formula, space group, system, method, remark, result, measured
NiFe9, "P-6m2, hexagonal", -, MACE-MPA-0 (machine-learned potential), -, elastic stiffness coefficient c44 35.47 GPa; Poisson's ratio (Voigt–Reuss–Hill average) 0.185; isotropic aggregate V_P 4.018 km s⁻¹; shear sound speed (polycrystalline) 2.497 km s⁻¹; Debye temperature derived from elastic moduli 370.6 K, -
ordered Ga0.25Al0.75N, "P3m1, trigonal", -, WC, doubtful: it includes the strain energy of another functional's geometry, enthalpy of formation -1.30 eV atom⁻¹, -
MnCu7Sb4, Amm2, "+2% uniaxial strain along [001], other dimensions held", PET-OMat-S (machine-learned potential), -, total energy per atom referenced to zero strain 3.114 meV atom⁻¹; stress along the uniaxial loading direction (positive for tension) 2.905 GPa, -
příbramite (copper antimony diselenide), -, "+2.4% biaxial strain in the (010) plane, other dimensions held", PBE, -, mean NN distance 2.498 Å; minimum first-shell coordination distance d_min of Se 2.446 Å; first-shell Se bond distance (max.) 2.775 Å, -
WMo3N4, C2/m, +2.4% biaxial strain in the (100) plane, PET-MAD-S 1.6 (machine-learned potential), -, mean atomic volume 10.3 Å3/atom, -
PtNi2CuAl2, P4mm, -, PET-OMat-S (machine-learned potential), -, enthalpy of formation -0.44 eV atom⁻¹, -
ordered AlP0.875As0.125, "Cm, monoclinic", "+2% biaxial strain in the (010) plane, other dimensions held", GLLB-SC, -, theoretical electronic band gap 1.06 eV, -
rhodium(III) oxide (Rh2O3), "R-3c, rhombohedral", +3% biaxial strain in the (0001) plane, PW91, doubtful: the gap is so narrow that the bands may be inverted, m_h* (harmonic average over directions) 1.983 m_0, -
TaW2, Fmmm, +1% uniaxial strain along [100], PBEsol, -, lattice parameter along the a axis 3.216 Å; unit-cell parameter b 4.518 Å; unit-cell parameter c 13.47 Å; theoretical density 18.62 g/cm^3; mean NN distance 2.733 Å; minimum first-shell coordination distance d_min of Ta 2.773 Å, -
WMo5N6, "C2/m, monoclinic", -, PBEsol, -, mean density of states in a window of roughly ±0.4 eV centred on E_F 0.462 states/eV per atom; polycrystalline shear modulus in the Voigt-Reuss-Hill approximation 244.2 GPa; E_Hill 605.4 GPa, -
ordered Ga0.2Al0.8As, "I-4, tetragonal", -, GFN1-xTB (tight binding), -, min. optical phonon freq. at Γ (imag. as negative) 79.92 cm^-1, -
LaRuSi, "P4/nmm, tetragonal", -1.5% biaxial strain in the (001) plane, PBEsol, -, mean atomic volume 20.4 Å3/atom, unstrained LaRuSi (P4/nmm): volume = 20.92 Å³/atom (diffraction)
TaNbO5, "Pm, monoclinic", +2% biaxial strain in the (010) plane, HSE06@PBE, -, theoretical min. direct gap 4.578 eV, -
InB3Sb4, "R3m, rhombohedral", -, LDA, -, enthalpy of formation 0.40 eV atom⁻¹, -
LiPdGa2, "Fm-3m, cubic", -, PBEsol, -, min. optical phonon freq. at Γ (imag. as negative) 147.7 cm^-1, -
In5Ga3O12, P1, -1% biaxial strain in the (001) plane, PBE, -, CBM effective mass 0.15 m_0, -
tetragonal zircon BiVO4, I41/amd, +1.2% uniaxial strain along [110], GLLB-SC, -, theoretical min. direct gap 3.901 eV, -
ordered TlCl0.5Br0.5, "P4mm, tetragonal", -, LDA, -, min. optical phonon freq. at Γ (imag. as negative) 17.99 cm^-1, -
ordered HfTe1.5S1.5, -, nanosheet, r²SCAN, -, theoretical electronic band gap 0.00 eV, -
W7Re, "C2/m, monoclinic", -, PBEsol, -, mean atomic volume 15.6 Å3/atom, -
Pb2ZrSnO6, "I4/m, tetragonal", -, SevenNet-0 (machine-learned potential), without LO-TO splitting, highest phonon wavenumber at q = 0 (without LO–TO splitting) 729 cm^-1, -
V2Mo2O11, "R-3m, rhombohedral", -1.5% uniaxial strain along [0001], MACE-MPA-0+D3(BJ) (machine-learned potential), -, total energy per atom referenced to zero strain 0.340 meV atom⁻¹; stress along the uniaxial loading direction (positive for tension) -0.448 GPa, -
PbCd5Se6, "P3m1, trigonal", +1.2% biaxial strain in the (0001) plane, PET-OMAD-S (machine-learned potential), -, mean atomic volume 30.0 Å3/atom, -
Hf2Sn2PtS10, "P3m1, trigonal", -, rev-vdW-DF2, -, mean atomic volume 21.8 Å3/atom, -